| Compound | Symmetry | Case | measured | Theory | Remark | Result |
|---|---|---|---|---|---|---|
| Sr₂AsI | R3̄m | - | - | r2SCAN+rVV10 | - | calculated energy gap 1.72 eV |
| CdSb₂O₆ | P3̄1m | - | - | r²SCAN | - | magnetic moment per atom 0.00 μB per atom |
| NiPtGe | Pnma | - | - | r²SCAN | - | cell volume per atom 13.6 Å3/atom |
| Tl₃SbS₄ | I4̄3m | (100) face | - | r2SCAN+rVV10 | - | ionization energy (IE) calculated with a semilocal XC functional 5.70 eV; E_vac − E_CBM (semilocal DFT) 4.32 eV |
| fourfold N beside Nb and Si in HfO2 at Δμ(O) = −3 eV | - | - | - | VASP (PBEsol, Makov-Payne) | - | trap depth of the first electron 0.570 eV; optical trap depth E_opt for the first electron 1.25 eV; effective correlation energy U_eff 0.346 eV; Eb 0.926 eV |
| crystal of SnS grown at anion share 1 and a temperature of 400 °C, with sodium doping of 10^19 per cm³ | - | - | - | VASP (PBEsol) | an upper limit | log10 of the number of compensating elementary charges per cm³ 12 |
| NdRh₃B | Pm3̄m | - | volume = 14.92 Å³/atom (diffraction) | r²SCAN | - | cell volume per atom 15.1 Å3/atom |
| CsLiH₂ | Cmce | ion: H, by: vacancy | - | the learned potential PET-MAD (on structures that it relaxed and DFT didn't) | - | MLIP energy barrier for hydrogen migration via the vacancy mechanism 0.31 eV; H vacancy migration barrier for 3D diffusion (machine-learning potential) 0.95 eV |
| Na4BaO3 | R-3m | - | - | r²SCAN | - | crystallographic density Dx 3.66 g/cm³; E_hull (compound itself excluded from the hull) 3 meV/atom; crystal binding energy relative to isolated atoms 3.56 eV atom⁻¹ |
| Pd₂Sb | P6̄2m | - | Pd2Sb (naldrettite, Cmc21): density = 10.694 g/cm³ (calculated from X-ray cell) | r²SCAN | - | crystallographic density Dx 10.68 g/cm³; E_hull (compound itself excluded from the hull) 39 meV/atom; crystal binding energy relative to isolated atoms 3.99 eV atom⁻¹; N(EF) 0.57 per eV per atom |
| Be2TeSe | Pna21 | (010) surface | - | DD-RSH-CAM, with the vacuum from r2SCAN | - | ionisation energy of the most stable surface (DD-RSH-CAM) 6.03 eV; E_vac − E_CBM (DD-RSH-CAM) 2.28 eV |
| crystal of Cu₂O grown at anion share 0.62 and a temperature of 900 °C, with sodium doping of 10^17.1 per cm³ | - | - | - | HSE06 with PBEsol spin-orbit and vibrational shifts | - | acceptor energy level 0.145 eV |
| GaSe, doped with 10^17.5 cm⁻³ Zn, grown at 900 °C with anion share 1 | - | - | - | VASP (PBEsol) | in holes, at the solubility limit | log10 of the maximum achievable doping in cm⁻³ 18.22 |
| alpha-NbPt₃ | - | (001) face | - | learned potential, on a structure that it relaxed and DFT didn't | - | ΔE_ads of C* (MLFF energy, MLFF-optimised geometry) 2.74 eV; CO adsorption energy from relaxation with a machine-learned potential -1.27 eV; adsorption energy difference E_ads(C) − E_ads(CO) from MLIP relaxations 4.01 eV |
| Pt₂Ge | Pnma | - | - | r²SCAN | - | magnetic moment per atom 0.00 μB per atom |
| Ca₂AgGa | Amm2 | - | - | r²SCAN | - | cell volume per atom 26.4 Å3/atom |
| CrB-type nickel monoboride | - | (111) face | - | RPBE | - | OH adsorption energy (RPBE) -0.63 eV |
| Mg₂ScSbO₆ | R3 | - | - | r²SCAN | - | cell volume per atom 11.0 Å3/atom |
| TlBiF₈ | Cmmm | - | - | r2SCAN, averaged at 300 K | - | ⟨mh*⟩ 5.42 m_0 |
| As₂TeS₂ | P2₁/c | - | - | HSE | - | calculated energy gap 2.02 eV |
| Be-doped (10^17.5 cm⁻³) CuGaSe₂ alloyed with 40% CuGaS₂ and grown at 950 °C with an anion share of 1 and a Cu share of 0.8 | - | - | - | HSE (33% exact exchange) defect energies with mass action | - | log10 hole carrier concentration (cm-3) 19.36; log10 of the number of compensating elementary charges per cm³ 17.27; log₁₀ solid solubility (cm⁻³) 20.42; supersaturation in energy terms -0.777 eV |
| Pt₇Ag | Fm3̄m | (111) face | - | GGA-PBE | - | surface energy per unit area 1.39 J/m² |
| NbO2Br | Ama2 | - | - | r2SCAN+rVV10 | - | cell volume per atom 19.3 Å3/atom |
| Sc2Al6H | Imm2 | - | - | r²SCAN | - | E_form -0.35 eV atom⁻¹ |